Simulation summary

Crystal  Symmetry  System  Functional  Remark  Result  lab value
In4Al2PAs5  P3m1, No. 156  -  PET-OMat-S+D3(BJ) (machine-learned potential)  -  formation enthalpy -0.23 eV/atom  -
CTe2  Cmce  -  LDA  -  N(E) within ~0.2 eV of EF 0.113 states/eV per atom  -
In2O3  Cmc21  -  r²SCAN  doubtful  hole conductivity effective mass (directional harmonic mean) 2.618 m_0  -
NbCo2  P6_3/mmc, No. 194  ε_[0001] = -1.5%, uniaxial  HSE06  -  computed band gap 0.00 eV  unstrained NbCo2 (MgCu2 type, Fd-3m): band gap = 0 eV (a metal, no gap)
ordered Hf0.25Zr0.75P  P-3m1, No. 164  -  PET-OMat-S (machine-learned potential)  -  average volume per atom 18.5 A^3/atom  -
CoPt6Pd5  Cmmm, No. 65  -  EAM (force field)  -  average volume per atom 14.5 A^3/atom  -
BeHgGe2P4  Ama2, No. 40  -  PET-MAD-S 1.6 (machine-learned potential)  -  polycrystalline transverse sound velocity 2.987 km s⁻¹; Debye temperature from elastic constants 364.5 K  -
Ti  Pm-3n, No. 223  -  PBEsol  -  N(E) within ~0.2 eV of EF 2.417 states/eV per atom; spin polarization P close to the Fermi level -13.58 %; maximum site-projected spin moment 0.289 Bohr magnetons  -
Fe2Ir5  Immm, No. 71  -  HSE06  not the ground state  N(E) within ~0.2 eV of EF 0.582 states/eV per atom; spin polarization P close to the Fermi level 1.31 %; maximum site-projected spin moment 3.414 Bohr magnetons  -
Sc4Pd4SnPb  P4/mbm  -  PBEsol  -  N(E) within ~0.4 eV of EF 0.514 states/eV per atom; energy per atom referenced to the P4/m atomic arrangement 1.834 meV atom⁻¹  -
AlH3  R-3c  -  PBEsol  -  cell parameter a 4.334 Å; unit-cell parameter c 11.77 Å; density 1.562 g cm⁻³; nearest-neighbor distance averaged over all atoms 1.724 Å; distance from hydrogen to the closest atom in its first coordination shell 1.724 Å; longest H–neighbour distance in the first coordination sphere 1.724 Å  a = 4.449, c = 11.804 Å (powder), density = 1.48 g/cm³
Rb2Ga2As2O  C2/m  on the lattice of Rb2In2As2O  HSE06  -  computed minimum direct band gap 1.114 eV; median photon energy of the optical transitions 4.502 eV  -
Nb3HfO8  Pmmm, No. 47  ε_[100] = +1%, uniaxial  PBEsol  -  computed band gap 0.00 eV  -
Sr3PSb  Pmmn, No. 59  -  TASK  -  median photon energy of the optical transitions 4.792 eV  -
Ca4AsS2Cl  I4/mmm, No. 139  -  PET-OMAD-S (machine-learned potential)  without LO-TO splitting  maximum zone-center phonon frequency (no LO-TO splitting) 234 cm⁻¹  -
cristobalite-type GeO2  P4_12_12, No. 92  strained +1.2% in shear between [100] and [001]  HSE06  -  nearest-neighbor distance averaged over all atoms 1.735 Å; distance from germanium to the closest atom in its first coordination shell 1.734 Å; longest Ge–neighbour distance in the first coordination sphere 1.739 Å  -
PuRu2  P6_3/mmc, No. 194  -  PBEsol+SOC  -  net magnetic moment μ 1.23 μB per atom  -
V2TaIr9  P4/mmm, No. 123  -  vdW-DF-cx  -  computed band gap 0.00 eV  -
LaFeSnN  P4/nmm, No. 129  FM  r²SCAN  -  net magnetic moment μ 0.61 μB per atom  -
CoPd5  Cmmm, No. 65  up-up-down spin configuration  r2SCAN-L  doubtful: the run may have ended in a false, metastable or unconverged electronic or spin state  energy relative to the state initialized with parallel spins 26.25 meV per Co atom  -
Cd8S6TeSe  Pm, No. 6  -  r²SCAN  -  strong optical absorption onset E_onset at 10 μm⁻¹ 3.057 eV; R(589 nm) 20.16 %; optical constant n at 589 nm 2.592; extinction coefficient κ (λ = 589 nm) 0.291; optical constant n at 193 nm 2.172; extinction coefficient κ (λ = 193 nm) 1.477  -
tetragonal YOF  -  -  PBEsol  -  average volume per atom 13.1 A^3/atom  YOF (R-3m): volume = 13.10 Å³/atom (diffraction)
BaPdSi  P2_13, No. 198  -  PBEsol  -  N(E) within ~0.4 eV of EF 0.335 states/eV per atom  -
Mn2IrRu2PtAl2  P-4m2, No. 115  -  PBEsol  -  formation enthalpy -0.48 eV/atom  -
YCo3Ni2  P6/mmm  spins up-up-down  PBEsol  -  net magnetic moment μ 0.00 μB per atom  -
AgRu2Al3In  Amm2  +3.6% biaxial strain in the (001) plane  PET-OMat-S (machine-learned potential)  -  average volume per atom 16.4 A^3/atom  -
CuSeF  C2/m, No. 12  -  r²SCAN  doubtful: it includes the strain energy of another functional's geometry  formation enthalpy -0.75 eV/atom  -
Y3Lu3Al2N  Fmm2, No. 42  -  PBEsol  -  average volume per atom 22.7 A^3/atom  -
Co2Cu4AgTi  Pmm2, No. 25  -  PBEsol  -  average volume per atom 12.2 A^3/atom  -
CoAg2Cu2  I4/mmm, No. 139  ε_biax = -1% in the (001) plane  LDA  -  N(E) within ~0.2 eV of EF 0.786 states/eV per atom; spin polarization P close to the Fermi level -64.35 %; maximum site-projected spin moment 1.395 Bohr magnetons; orbital magnetic moment μL of the most magnetic species 0.109 Bohr magnetons; energy relative to the unstrained structure 0.614 meV atom⁻¹; avg. in-plane stress (+ = tension) -0.884 GPa  -
Ag2ZnCl4  Aem2, No. 39  -  r2SCAN50  -  computed band gap 6.14 eV  -
Cs2TiF2Cl4  C2/m, No. 12  -  PBEsol  -  computed band gap 2.19 eV  -